Calculated properties

[HSE] Cu2BeSiO4 (Pc): theoretical direct gap Eg^dir = 2.56 eV
[HSE] Sc4In2O9 (P321): theoretical direct gap Eg^dir = 4.71 eV, mass density = 5.11 g/cm³
[HSE] NbSbO4 (Pna21): theoretical direct gap Eg^dir = 3.73 eV; vs lab value: band gap 3.1 eV (powder)
[HSE] alpha-KrF2 (I4/mmm): theoretical direct gap Eg^dir = 5.14 eV
[HSE] ordered AgGa0.5Al0.5O2 (P-3m1): theoretical direct gap Eg^dir = 3.79 eV, theoretical fundamental gap including spin–orbit effects = 2.41 eV
[HSE] ordered Ga1.5Al0.5O3 (Cm): theoretical direct gap Eg^dir = 4.61 eV, theoretical fundamental gap including spin–orbit effects = 4.56 eV; vs lab value: Ga1.5Al0.5O3 (alloy, monoclinic beta, C2/m): band gap 5.15 eV (film, XPS energy loss onset)
[HSE] CsZnGaTe3 (C2/c): theoretical direct gap Eg^dir = 2.10 eV
[HSE] Y2AlTeSeBr3Cl2 (C2): theoretical direct gap Eg^dir = 3.65 eV
[HSE] Li2Ge3B12 (P42/mmc): theoretical direct gap Eg^dir = 1.39 eV
[r²SCANh] ZnGe5As2 (P-4m2): theoretical direct gap Eg^dir = 0.16 eV, mass density = 5.32 g/cm³, E_hull (compound itself excluded from the hull) = 20 meV atom⁻¹
[HSE] ordered Mg0.5Zn0.5GeAs2 (Pc): theoretical direct gap Eg^dir = 1.28 eV
[HSE] K2NaAlGeS5 (P1): theoretical direct gap Eg^dir = 3.67 eV
[HSE] Ca7Ge4Cl28 (P-1): theoretical direct gap Eg^dir = 5.03 eV
[HSE] PbS3 (P21/m): theoretical direct gap Eg^dir = 0.53 eV
[HSE] CsCu2Br3 (Cmcm): theoretical direct gap Eg^dir = 3.09 eV; vs lab value: optical gap 3.89 eV (powder, photoluminescence excitation peak at room temperature)
[HSE] SmBiO3 (R-3) (remark: 4f levels left out): theoretical direct gap Eg^dir = 4.20 eV, theoretical fundamental gap including spin–orbit effects = 4.00 eV